Crystal & Symmetry & Case & experiment & Functional & Remark & Result \\
\hline
tetragonal Sr2HFBr2 & P-4m2 & at the lattice parameters of Ba2HFBr2 & - & HSE06+BSE & - & binding energy of the lowest direct exciton 0.753 eV; energy of the lowest bright exciton 4.370 eV; refractive index at 589 nm with excitons 1.952 \\
cubic Li6PO5I & F-43m & (001) in-plane biaxial strain of +2% & - & MS0 & - & mean electron mass 0.53 m_e \\
Ga2Al4As3Bi3 & P3m1 & - & - & r2SCAN+D3(BJ) & - & volume 27 Å³/atom \\
triclinic C4H8N2O2Se & P-1 & pressure: 4.5 GPa & - & r2SCAN+D3(BJ)-ATM & - & mean electron mass 3.51 m_e \\
rhombohedral LaCrH6 & R-3m & - & - & DFT-HSE06 & - & largest spin moment on one atom 2.908 μB \\
cubic CaHfPb2O6 & F-43m & - & - & DFT-HSE06 & - & onset of strong absorption (10 per μm) 5.016 eV; reflectance at 589 nm 13.38 %; refractive index at 589 nm 2.154; extinction coefficient at 589 nm 0.000; refractive index at 193 nm 2.170; extinction coefficient at 193 nm 1.261 \\
Pb2GeCl6 & C2/m & on the lattice of Pb2GeBr6 & - & DFT (LDA) & - & calculated band gap 2.2 eV \\
Ni4Cu3Zn & I4/mmm & -2.4% biaxial strain in the (100) plane, other dimensions held & - & DFT-r2SCAN & doubtful: the average over energy may be far from the value at the Fermi level itself, and can even change the other way & density of states within about 0.2 eV of the Fermi level 1.062 states/eV per atom \\
WZ indium(III) phosphide & - & - & InP (P63mc): electron mass = 0.078 m_e (nanostructure, along c, magneto-photoluminescence up to 29 T) & r2SCAN+D3(BJ) & - & mean electron mass 0.08 m_e \\
cubic CrFeSi2 & Fm-3m & - & - & OFR2 & - & energy of formation -0.2 eV/atom \\
trigonal Li2WF6 & P-31m & P-31m-ordered, unlike-pair fraction 33% & - & PET-MAD-S 1.6 (machine-learned potential) & - & volume 11 Å³/atom \\
trigonal Ge3Si8C & P3m1 & - & - & r2SCAN+rVV10 & doubtful: it includes the strain energy of another functional's geometry & energy of formation 0.2 eV/atom \\